Crystal & Space group & Case & Theory & Calculated band gap E$_{g}$ [eV] & experiment \\
\hline
Ruddlesden-Popper Cd$_{2}$Rb$_{3}$Cl$_{7}$ & - & (100) facet, 7.8 Å thin film & HISS+SOC & 4.57 & - \\
SnGe5S6 & - & sheet & PBE0@PBE & 2.58 & - \\
AlScCu$_{2}$Se$_{4}$ & Fmm2 & - & r²SCANh & 2.11 & - \\
Co4PdAl5 & P4/mmm & (110) surface, 6.0 Å film & BEEF-vdW & 0.00 & - \\
Ta3Mo & - & (100) film, about 9 Å thick ({110} on the underlying cubic axes), with W for the outermost Mo & HISS & 0.00 & - \\
SnAg$_{6}$Mg$_{8}$ & - & (10$\bar{1}$1)-oriented slab, thickness ≈ 13 Å, indices referred to the ordered cell, Zn substituted for the outermost Ag & r²SCAN & 0.00 & - \\
IrSbS & Pca2$_{1}$ & (010) facet, 18.1 Å thin film & HSE & 0.84 & - \\
YRh2Sn & I4/mmm & - & r²SCAN & 0.00 & - \\
AlB2-type GdB$_{2}$ & - & (11$\bar{2}$0) facet, 6.5 Å thin film & HSE & 0.00 & - \\
K2MgGeSe4 & - & (100) film, about 12 Å thick (on the ordered crystal's own axes), with S for the outermost Se & HSE & 3.37 & - \\
O4TaTb & C2/c & - & HSE & 4.56 & band gap = 4.0 eV (optical transmittance) \\
Cu$_{4}$Ni$_{3}$ & C2/m & (100) facet, 16.1 Å thin film & r²SCAN & 0.00 & - \\
CsNa2F3 & Immm & (010) surface, 9.1 Å film & HSE12s & 7.13 & - \\
Ti$_{3}$SiC & - & (001)-oriented slab, thickness ≈ 12 Å, indices referred to the ordered cell, Nb substituted for the outermost Ti & HSE & 0.00 & - \\
BiNa$_{3}$ & P$\bar{3}$c1 & (10$\bar{1}$0) facet, 13.5 Å thin film & HSE12s+SOC & 0.00 & BiNa3 (monolayer (single triple layer), (001) oriented, P63/mmc): band gap = 0.44 eV (monolayer, film, 5 K, scanning tunnelling spectroscopy) \\
orthorhombic SnSe & Pnma & two-dimensional (2D) nanosheet, 2 monolayers & HSE & 1.39 & SnSe (alpha phase monolayer, staggered black-phosphorus type, Pnma): band gap = 2.12 eV (monolayer, film, 4.2 K, scanning tunneling spectroscopy) \\
Cu$_{4}$Au & I4/mmm & (110) facet, 3.8 Å thin film & HSE & 0.00 & - \\
Al$_{2}$Zr$_{3}$O & P4$_{1}$32 & - & HSE & 0.00 & - \\
BiCuSr & P$\bar{6}$m2 & (11$\bar{2}$0) facet, 4.5 Å thin film & HSE & 0.58 & - \\
PtSe$_{2}$ & Pa$\bar{3}$ & - & r²SCAN & 0.00 & PtSe2 (1T, P-3m1): band gap = 0.62 eV (film, bilayer, scanning tunneling spectroscopy) \\
InPd$_{4}$Sc$_{2}$Y & R$\bar{3}$m & (10$\bar{1}$0) facet, 4.0 Å thin film & r²SCAN & 0.00 & - \\
AlAg$_{3}$Au$_{4}$ & P4/mmm & (110) facet, 6.3 Å thin film & HSE & 0.00 & - \\
Ta$_{3}$Hf$_{2}$ & - & (001)-oriented slab, approximately 9 Å thick, {433} in cubic notation, with titanium replacing the outermost hafnium & vdW-DF2 & 0.00 & - \\
Ta8Ru & I4/mmm & (110) surface, 20.7 Å film & r²SCAN & 0.00 & - \\
GeSi$_{5}$ & P2$_{1}$/m & (010) facet, H-terminated 3.9 Å slab & r²SCAN & 2.39 & - \\
PtTe & P42/mmc & - & r²SCAN+SOC & 0.00 & PtTe (orthorhombic): band gap = 0 eV (a metal, no gap) \\
ordered Ba$_{0.5}$Ca$_{0.5}$As & P$\bar{6}$m2 & (11$\bar{2}$0) facet, 9.5 Å thin film & TASK & 0.43 & - \\
La$_{3}$As$_{2}$S & Immm & (010) facet, 9.0 Å thin film & r²SCAN+SOC & 0.00 & - \\
CdSrCa3O5 & Cm & - & HSE & 4.24 & - \\
Zn$_{4}$Ag$_{4}$Au & I4/mmm & (110) facet, 12.4 Å thin film & AM05 & 0.00 & - \\
Zr4GaPN2 & P-6m2 & (11-20) surface, 6.6 Å film & HSE & 0.00 & - \\
PdCo$_{3}$Fe$_{4}$ & I4/mmm & (100) facet, 5.8 Å thin film & HSE & 0.00 & - \\